{"formula": "orthorhombic Nb3VCN3", "sg": "No. 25", "xc": "PET-OMAD-S (machine-learned potential)", "remark": "without LO-TO splitting", "highest optical phonon frequency at Γ [1/cm]": 637}
{"formula": "CaCdCl4", "case": "two-dimensional crystal", "xc": "PBE", "calculated lowest direct bandgap [eV]": 4.273}
{"formula": "monoclinic SnGeSi2O8", "sg": "No. 6", "xc": "r²SCAN", "calculated E_g [eV]": 3.15}
{"formula": "orthorhombic Ti3CN2", "sg": "No. 71", "xc": "PET-OMat-S (machine-learned potential)", "remark": "without LO-TO splitting", "highest optical phonon frequency at Γ [1/cm]": 651}
{"formula": "trigonal HgZn3S2Te2", "sg": "No. 156", "case": "-3% biaxial strain in the (0001) plane", "xc": "PBEsol", "unit cell dimension a [angstrom]": 4.009, "c-axis lattice parameter [angstrom]": 27.69, "ρ_calc [g cm⁻³]": 6.172, "average nearest-neighbor distance [angstrom]": 2.425, "minimum first-shell coordination distance d_min of Te [angstrom]": 2.551, "maximum distance from Te to its first-shell neighbors [angstrom]": 2.760}
{"formula": "rhombohedral VNbC2", "sg": "No. 166", "xc": "r2SCAN+rVV10", "remark": "doubtful: it includes the strain energy of another functional's geometry", "formation enthalpy [eV atom⁻¹]": -0.61}
{"formula": "chalcopyrite-type NaPN2", "case": "-2.4% biaxial strain in the (001) plane", "xc": "PBEsol", "volume per atom [Å³ per atom]": 10.6, "observed": "unstrained NaPN2 (I-42d): volume 10.78 Å³/atom (diffraction)"}
{"formula": "NbWSe3S", "case": "two-dimensional crystal", "xc": "PBEsol", "unit cell dimension a [angstrom]": 6.637, "length of lattice vector b [angstrom]": 11.53, "average nearest-neighbor distance [angstrom]": 2.481, "thickness between the outermost atoms [angstrom]": 3.394}
{"formula": "TiReS2Se2", "case": "two-dimensional crystal", "xc": "WC", "DOS within ~0.2 eV of E_F [states/eV per atom]": 0.340}
{"formula": "La2MoN2O2", "sg": "P-6m2", "case": "at 2.5 GPa", "xc": "PBE", "DOS within ~0.2 eV of E_F [states/eV per atom]": 0.228, "highest spin moment of any atom [μB]": 0.927}
{"formula": "tetragonal Fe6PtAu", "sg": "No. 123", "case": "+1.5% uniaxial strain along [110]", "xc": "PBEsol", "net magnetization [Bohr magnetons per atom]": 2.02}
{"formula": "Co6ZrSnGe5", "sg": "P-6m2", "xc": "PET-OMat-S (machine-learned potential)", "formation enthalpy [eV atom⁻¹]": -0.29}
{"formula": "trigonal GeSi5", "sg": "No. 156", "xc": "r²SCAN", "calculated E_g [eV]": 0.74}
{"formula": "orthorhombic HfScW2Mo2", "sg": "No. 44", "xc": "PET-MAD-S 1.6 (machine-learned potential)", "volume per atom [Å³ per atom]": 18.2}
{"formula": "orthorhombic Sc3AlN4", "sg": "No. 65", "xc": "r2SCANh", "calculated E_g [eV]": 1.34}
{"formula": "monoclinic Li2V4O9", "sg": "No. 15", "xc": "r²SCAN", "net magnetization [Bohr magnetons per atom]": 0.27}
{"formula": "tetragonal FePt2Ni", "sg": "No. 123", "case": "-1% uniaxial strain along [001]", "xc": "PBE", "DOS within ~0.2 eV of E_F [states/eV per atom]": 0.768, "average band velocity magnitude at E_F [10⁵ m/s]": 3.769, "spin polarization near E_F [%]": -53.56, "highest spin moment of any atom [μB]": 3.114}
{"formula": "Li2Hf2O5", "sg": "P4/mmm", "xc": "revTPSS", "hole conductivity effective mass (directional harmonic mean) [m_0]": 1.687}
{"formula": "monoclinic InGaAl2O6", "sg": "No. 8", "case": "-0.5% uniaxial strain along [100]", "xc": "PBE", "effective mass of electrons [m_0]": 0.30}
{"formula": "Ge2Y2Te5", "sg": "P-3m1", "xc": "rVV10", "volume per atom [Å³ per atom]": 32.2}
{"formula": "SnSeTe", "case": "two-dimensional crystal", "xc": "r²SCAN", "remark": "doubtful", "VBM depth below vacuum [eV]": 5.70}
{"formula": "L12 LaTl3", "xc": "r²SCAN", "bulk elastic modulus [GPa]": 51}
{"formula": "trigonal Al2NP", "sg": "No. 156", "xc": "PET-OMat-S (machine-learned potential)", "remark": "without LO-TO splitting", "highest optical phonon frequency at Γ [1/cm]": 626}
{"formula": "tetragonal ScLi2", "sg": "No. 139", "case": "on the lattice of ScAg2", "xc": "PW91", "DOS within ~0.2 eV of E_F [states/eV per atom]": 0.893, "average band velocity magnitude at E_F [10⁵ m/s]": 2.757}
{"formula": "tetragonal W2CuAl5", "sg": "No. 123", "case": "+0.8% uniaxial strain along [100]", "xc": "PBEsol", "volume per atom [Å³ per atom]": 14.5}
{"formula": "Mg2CdZnO4", "sg": "C2/m", "case": "-1% biaxial strain in the (100) plane", "xc": "r²SCAN", "energy difference ΔE with respect to the unstrained lattice [meV/atom]": 2.102, "mean in-plane stress (negative in compression) [GPa]": -3.248}
{"formula": "ScFeGe", "sg": "P-62m", "case": "spins alternating (0001) planes", "xc": "PBE", "net magnetization [Bohr magnetons per atom]": 0.00}
{"formula": "tetragonal Mn", "sg": "No. 139", "xc": "r²SCAN", "DOS within ~0.4 eV of E_F [states/eV per atom]": 1.002, "highest spin moment of any atom [μB]": 2.583, "observed": "Mn (α, I-43m): ordered moment 1.9 μB (for Mn, site I, low temperature)"}
{"formula": "antifluorite Mg2Ge", "sg": "No. 225", "xc": "LDA", "effective mass of electrons [m_0]": 0.22, "observed": "electron mass 0.18 m_e (CaF2 type, lowest conduction subband at X)"}
{"formula": "TiVW2N2", "sg": "C2221", "case": "-3% biaxial strain in the (001) plane, other dimensions held", "xc": "r²SCAN", "calculated E_g [eV]": 0.00}
{"formula": "B2 YZn", "xc": "optB86b-vdW", "calculated E_g [eV]": 0.00, "observed": "band gap 0 eV (a metal, no gap)"}
{"formula": "monoclinic Ga5AlP3As3", "sg": "No. 6", "case": "+1.2% biaxial strain in the (010) plane", "xc": "PBE", "maximum distance from As to its first-shell neighbors [angstrom]": 2.512, "strain component in the direction normal to (010) [%]": -0.567}